| crystal | symmetry | case | expt. | theory | remark | result |
|---|---|---|---|---|---|---|
| LaCuIn | P6$_{3}$/mmc | - | - | HSE06 | - | enthalpy of formation -0.41 eV per atom |
| CaLaTi$_{4}$Ir$_{6}$ | I4/mmm | - | - | PBEsol | - | volume 16.4 Å3/atom |
| TeO2 | C2 | +3% biaxial strain in the (100) plane | TeO2 (P41212): highest zone-centre phonon = 786 cm⁻¹ (at 85 K, by Raman scattering, on a single crystal) | r²SCAN | without LO-TO splitting | highest optical phonon frequency at Γ 769 cm⁻¹ |
| Zr$_{2}$CrAu | Fm$\bar{3}$m | - | - | PBEsol | without LO-TO splitting | highest optical phonon frequency at Γ 194 cm⁻¹ |
| Ag3InCu2Sn2 | Amm2 | - | - | HISS | doubtful: it relaxed to a cell whose proportions differ from the given one's by over 8% | computed electronic band gap 0.00 eV |
| WTa2Ru5 | Fmm2 | - | - | PET-OMAD-S (machine-learned potential) | without LO-TO splitting | highest optical phonon frequency at Γ 253 cm⁻¹ |
| CdO | Pm$\bar{3}$m | - | - | RPA@r²SCAN | - | energy difference ΔE vs. the rock salt (B1) structure 407.1 meV per atom |
| K2PtCl4 | P4/mmm | - | - | r²SCAN | - | elastic stiffness constant C$_{33}$ 25.97 GPa; elastic stiffness constant C$_{44}$ 8.24 GPa; ν$_{VRH}$ 0.255; polycrystalline P-wave velocity 2.865 km/s; polycrystalline transverse sound velocity 1.643 km/s; Debye temperature from elastic constants 176.8 K |
| Sr$_{2}$PdPtH$_{8}$ | C2/m | - | - | r²SCAN | - | orientationally averaged effective hole mass (harmonic average) 0.859 m_e; largest normal-mode wavenumber at the simulation cell's Brillouin-zone center 2145 cm⁻¹; enthalpy of mixing ΔH$_{mix}$ from the Immm end members SrPtH$_{4}$ and SrPdH$_{4}$ 0.117 meV per atom |
| Rb2SiGeH6 | Pm | - | - | LDA | - | enthalpy of formation -0.23 eV per atom |
| PbSe$_{2}$ | I4/mcm | at 0.5 GPa | - | LDA | - | min. optical phonon freq. at Γ (imag. as negative) -50.35 cm⁻¹ |
| InGaPAs | R3m | -4.5% biaxial strain in the (0001) plane | - | TPSS | doubtful: the gap is so narrow that the bands may be crossed or inverted | computed minimum direct energy gap 0.092 eV |
| Rh2ZnGe | P4/mmm | - | - | PBEsol | - | enthalpy of formation -0.50 eV per atom |
| Pb$_{2}$Sn$_{2}$Se$_{2}$TeS | Cm | -1.6% uniaxial strain along [010] | - | r²SCAN0 | doubtful: the cells may differ in a second way, such as a distortion that only some of them made, so their differences needn't come from the stated change | computed electronic band gap 1.39 eV |
| Hf$_{2}$WN$_{3}$ | Immm | - | - | PBEsol | - | bulk elastic modulus 310 GPa |
| Ba2CN2Cl2 | C2/m | - | - | HSE06 | - | Voigt–Reuss–Hill shear modulus 13.23 GPa; Hill-averaged Young's modulus 35.49 GPa; largest normal-mode wavenumber at the simulation cell's Brillouin-zone center 2033 cm⁻¹; ν$_{VRH}$ 0.341; polycrystalline P-wave velocity 3.876 km/s; polycrystalline transverse sound velocity 1.902 km/s |
| CsRb$_{2}$TlCl$_{6}$ | R3 | - | - | SG4 | - | Voigt–Reuss–Hill shear modulus 4.47 GPa; Hill-averaged Young's modulus 11.99 GPa; elastic stiffness constant C$_{11}$ 21.22 GPa; elastic stiffness constant C$_{12}$ 12.58 GPa; elastic stiffness constant C$_{13}$ 9.55 GPa |
| Ni$_{3}$Pb | Pm$\bar{3}$m | on the lattice of Pt3Pb | - | HISS | - | min. optical phonon freq. at Γ (imag. as negative) 44.95 cm⁻¹ |
| PtNO2F6 | Cmmm | at 6 GPa | - | HSE06+D3(BJ) | - | volume 11.2 Å3/atom |
| cubic Cs$_{2}$HfBr$_{6}$ | - | started as Fm-3m | - | r²SCAN+D3(BJ) | - | min. optical phonon freq. at Γ (imag. as negative) 35.63 cm⁻¹; average high-frequency dielectric constant 3.259; static refractive index n(0) averaged over directions 1.805; optical anisotropy Δn (n$_{e}$ − n$_{o}$) 0.000 |
| CaGa$_{2}$TiO$_{6}$ | R3 | - | - | PBEsol | doubtful | orientationally averaged effective hole mass (harmonic average) 2.962 m_e |
| Ba2SbBr | P4/mmm | on the lattice of Sr2SbBr | - | SOGGA | - | DOS within ~0.2 eV of E$_{F}$ 0.160 states/eV per atom; average v$_{F}$ 4.066 10⁵ m/s |
| LiFe$_{2}$IO$_{6}$ | R3 | - | - | PBEsol | - | max. atomic spin moment m$_{s}$ 3.523 μ_B |
| PbGe$_{8}$C | R3m | - | - | SCAN+rVV10 | - | computed electronic band gap 0.00 eV |